- hafnium niobium oxide HfNbO4 [Cmmm]: SevenNet-0 (machine-learned potential) Voigt–Reuss–Hill shear modulus 61.36 GPa, Hill Young's modulus EH 167.5 GPa, ΔE relative to R-3m -75.14 meV atom⁻¹, polycrystalline Poisson's ratio ν (Hill average) 0.365, polycrystalline longitudinal sound velocity 6.262 km s⁻¹, transverse elastic wave velocity in the polycrystal 2.885 km s⁻¹
- Rb2Ca2Cl5Br [Cmmm], on the lattice of Cs2Ca2Cl5Br: GGA-PBEsol mean nearest-neighbour distance 2.872 Å, mean distance d_avg of the 12 nearest atoms from the Rb site 3.825 Å
- Ir-Ni-Cu compound Ir2NiCu3 [P-3m1]: GGA-PBE E_f 0.05 eV atom⁻¹
- Sr-Ga compound SrGa2 [P6/mmm], on the lattice of CaGa2: GGA-PBE N(EF) 0.471 states/eV per atom, avg. Fermi velocity vF 6.432 10⁵ m/s
- ordered Mg0.25Zn0.75O [Cc], -2% biaxial strain in the (001) plane: LDA average volume per atom 11.2 Å³/atom
- magnesium indium oxide MgIn2O4 [Fd-3m], on the lattice of CdIn2O4: GGA-PBEsol (remark: without LO-TO splitting) top zone-centre optical mode 514 cm-1
- CrVO4-type PVO4 [Cmcm], -2.25% biaxial strain in the (001) plane, other dimensions held: GGA-PBEsol density of electronic states g(E) within roughly 0.4 eV on either side of the Fermi level 0.447 states/eV per atom, degree of spin polarisation around EF 99.98 %, maximum local spin moment 1.866 μB, strain energy 11.71 meV atom⁻¹, mean in-plane stress (negative in compression) -7.721 GPa; vs expt.: PVO4 (Cmcm): ordered moment 0.8 μB (for V, at 2 K, by neutron diffraction, on a powder)
- GeSiS2Se2 [C2], +1% uniaxial strain along [001]: LDA longest Ge–X distance (X = first-shell neighbor) 2.356 Å, ⟨ε⊥⟩ -0.190 %
- tetra-auricupride (AuCu), +1% biaxial strain in the (001) plane: PET-OMat-S (machine-learned potential) (remark: doubtful: it relaxed to a cell whose proportions differ from the given one's by over 8%) average volume per atom 14.9 Å³/atom; vs expt.: unstrained AuCu (P4/mmm): volume 14.39 Å³/atom (diffraction)
- NbWCN [P3m1]: LDA density of electronic states g(E) within roughly 0.2 eV on either side of the Fermi level 0.249 states/eV per atom, avg. Fermi velocity vF 3.906 10⁵ m/s
- alpha-MoO3 [Pnma]: LDA ΔE relative to P21/c 41.15 meV atom⁻¹
- Sn2CSiO8 [C2]: MACE-MPA-0+D3(BJ) (machine-learned potential) (remark: doubtful: it relaxed to a cell whose proportions differ from the given one's by over 8%) Voigt–Reuss–Hill shear modulus 14.07 GPa, Hill Young's modulus EH 34.05 GPa, polycrystalline Poisson's ratio ν (Hill average) 0.210, polycrystalline longitudinal sound velocity 2.961 km s⁻¹, transverse elastic wave velocity in the polycrystal 1.793 km s⁻¹, Debye temperature from elastic constants 252.1 K
- magnesium hafnium titanium oxide Mg4HfTiO8 [P2221], +1.6% biaxial strain in the (001) plane: HSE calculated minimum direct energy gap 5.368 eV
- Ti3ReS4Se4 [P-6m2], on the lattice of Mo3ReS4Se4: PBE+D3(BJ) density of electronic states g(E) within roughly 0.4 eV on either side of the Fermi level 0.540 states/eV per atom, degree of spin polarisation around EF 7.18 %, maximum local spin moment 0.405 μB
- barium strontium titanium oxide BaSrTi2O6 [Fm-3m], +1.5% biaxial strain in the (001) plane: GLLB-SC calculated band-gap energy 3.70 eV; vs expt.: Ba0.5Sr0.5TiO3 (alloy, Pm-3m): optical gap 3.05 eV (film, spin-coated at 5500 rpm on Si(100), annealed 850 C, reflectance Tauc plot)
- monoclinic CoGe, +1.6% biaxial strain in the (001) plane: LDA longest Co–X distance (X = first-shell neighbor) 2.675 Å, (001) out-of-plane strain -0.982 %
- D022 VNi3: MEAM (force field) average volume per atom 12.0 Å³/atom; vs expt.: volume 11.31 Å³/atom (diffraction)
- WMoS2Se2 [Pm], +1% biaxial strain in the (001) plane: PBE+D3(BJ) a-axis length 5.617 Å, unit cell dimension b 3.246 Å, unit cell dimension c 12.44 Å, volumetric mass density 7.348 g/cm^3, mean nearest-neighbour distance 2.452 Å, min. S–1NN distance 2.409 Å
- barium tantalum oxide BaTaO3 [P4/mmm], at 4 GPa: GGA-PBE average volume per atom 13.8 Å³/atom
- Rh-Cu compound RhCu [Pm-3m]: GGA-PBEsol (remark: doubtful: it includes the strain energy of another functional's geometry) E_f 0.19 eV atom⁻¹
- GeSi2 [P-3m1]: PET-MAD-S 1.6 (machine-learned potential) C44 44.83 GPa
- Co4Ni4Si3Ge [Pm], +2% uniaxial strain along [010]: GGA-PBEsol density of electronic states g(E) within roughly 0.4 eV on either side of the Fermi level 0.793 states/eV per atom
- ordered Ta0.5Nb0.5O2 [Cmmm], at 8 GPa: AM05 average volume per atom 11.3 Å³/atom
- tungsten molybdenum nitride W2MoN3 [P-6m2]: GGA-PBEsol C33 730.2 GPa, C44 105.9 GPa